{"formula": "tungsten ruthenium silicide (WRuSi)", "sg": "F4̄3m", "xc": "r²SCAN+rVV10", "formation energy [eV atom⁻¹]": -0.18}
{"formula": "Ge₄SSe₂Te", "sg": "Pm", "xc": "optB88-vdW", "formation energy [eV atom⁻¹]": -0.28}
{"formula": "rhombohedral LaOF", "measured": "formation enthalpy -1211 kJ/mol (powder, 298 K, oxide melt drop solution calorimetry)", "xc": "DFT (PBEsol)", "formation energy [eV atom⁻¹]": -3.93}
{"formula": "Sr2Mn2ZnAs3", "sg": "I4mm", "xc": "r2SCAN meta-GGA", "remark": "not the ground state; doubtful: it includes the strain energy of another functional's geometry", "formation energy [eV atom⁻¹]": -0.46}
{"formula": "yttrium aluminum oxide (YAlO₃)", "sg": "R3̄c", "measured": "YAlO3 (perovskite, Pnma): formation enthalpy -1813.4 kJ/mol (298 K)", "xc": "DFT (PBE)", "remark": "doubtful: it includes the strain energy of another functional's geometry", "formation energy [eV atom⁻¹]": -3.26}
{"formula": "mercury palladium oxide (HgPdO₂)", "sg": "Pmna", "xc": "DFT (PBEsol)", "remark": "doubtful: it includes the strain energy of another functional's geometry", "formation energy [eV atom⁻¹]": -0.40}
{"formula": "CuAuTe", "sg": "Cmcm", "xc": "optB88-vdW", "formation energy [eV atom⁻¹]": 0.09}
{"formula": "lithium palladium iodide (Li₂PdI₆)", "sg": "I4/mmm", "xc": "DFT (PBE)", "formation energy [eV atom⁻¹]": -0.52}
{"formula": "barium strontium arsenide (BaSrAs)", "sg": "Imm2", "xc": "DFT-LDA", "remark": "doubtful: it includes the strain energy of another functional's geometry", "formation energy [eV atom⁻¹]": -0.96}
{"formula": "delta-NbNi₃", "measured": "formation enthalpy -130 kJ/mol (give or take 0.049, by calorimetry)", "xc": "DFT-LDA", "remark": "doubtful: it includes the strain energy of another functional's geometry", "formation energy [eV atom⁻¹]": -0.35}
{"formula": "Pt-Fe compound PtFe₂", "sg": "P3̄m1", "xc": "SevenNet-l3i5 (machine-learned potential)", "formation energy [eV atom⁻¹]": 0.13}
{"formula": "In₂GaSb₂Bi", "sg": "Imm2", "xc": "DFT (PBEsol)", "formation energy [eV atom⁻¹]": -0.02}